Calculated properties

| Crystal | Symmetry | System | Method | Remark | Result | measured |
|---|---|---|---|---|---|---|
| KO3 | P21 | - | HSE12 | - | atomic volume 16 Å^3/atom | KO3 (I4/mcm): volume = 16.64 Å³/atom (253 K, diffraction) |
| CdSn₂As₂ | R3̄m | shear strain of +3% between the [112̄0] and [11̄00] directions | SevenNet-0 (machine-learned potential) | without LO-TO splitting | highest phonon wavenumber at q = 0 (without LO–TO splitting) 157 cm^-1 | - |
| NbWVC₃ | Cm | - | PET-OMAD-S (machine-learned potential) | without LO-TO splitting | highest phonon wavenumber at q = 0 (without LO–TO splitting) 693 cm^-1 | - |
| LaLuO3 | Pnma | -1% uniaxial strain along [100] | DFT-HSE06 | - | calculated Eg (direct) 6.356 eV | LaLuO3 (Pnma): optical gap = 5.6 eV (at an unstated temperature, on a single crystal) |